First-principles data

GeSb2Te4 in #160, +1.5% shear, axes [1-100] and [0001]
functional: rVV10
remark: without LO-TO splitting
highest zone-center phonon: 171 cm-1
experiment: GeSb2Te4 (alloy, R-3m): highest zone-centre phonon = 172.5 cm⁻¹ (film, Raman scattering at 633 nm)

alpha-Ga2O3 in R-3c, +3% uniaxial strain along [1-100]
functional: PBEsol
energy relative to the unstrained cell: 7.075 meV/atom
uniaxial stress, positive in tension: 7.617 GPa

Ta2WB2 in P4/mbm
functional: PET-MAD-S 1.6 (machine-learned potential)
formation energy: -0.7 eV/atom

stannite-type Cu2ZnSiTe4, +0.75% uniaxial strain parallel to [110]
functional: PBEsol+U
calculated band gap: 0.4 eV
experiment: unstrained Cu2ZnSiTe4 (tetragonal, I-42m): band gap = 1.47 eV

WSe3 in Im-3
functional: AM05
calculated band gap: 0.0 eV

half-Heusler TiPtGe in #216, (001) plane strained biaxially by +1.6%
functional: r²SCAN
remark: without LO-TO splitting
highest zone-center phonon: 251 cm-1

Be2Cd4SeTe5 in #156
functional: PET-OMat-S (machine-learned potential)
volume: 30 Å³/atom

Sr4OSe3 in Pmmm
functional: r²SCAN
remark: doubtful
electron effective mass: 0.47 m_e

ZrNb4 in C2/m, on the lattice of TiNb4
functional: PBEsol
lowest optical phonon at the zone centre (negative if imaginary): 76.52 cm⁻¹

wurtzite InP in #186, +1.5% shear, axes [11-20] and [0001]
functional: PET-OMAD-S (machine-learned potential)
energy relative to the unstrained cell: 0.499 meV/atom
shear stress: 0.406 GPa

In2AlGa3Sb6 in #1
functional: PBEsol
formation energy: -0.1 eV/atom

HfZrSbP in #160
functional: r²SCAN
density of states within about 0.2 eV of the Fermi level: 0.118 states/eV per atom

NbRhPb in F-43m
functional: PBEsol
lowest optical phonon at the zone centre (negative if imaginary): 161.9 cm⁻¹
birefringence (extraordinary less ordinary index): 0.000

RbCaH2F in #123
functional: HSE06
calculated smallest direct gap: 4.244 eV

LiAgAlGaS4 in #82
functional: HISS
remark: doubtful: it includes the strain energy of another functional's geometry
energy of mixing from LiAgAl2S4 and LiAgGa2S4 in the I-42m structure: 0.634 meV/atom

Mo2C in #58
functional: MACE-MPA-0 (machine-learned potential)
volume: 12 Å³/atom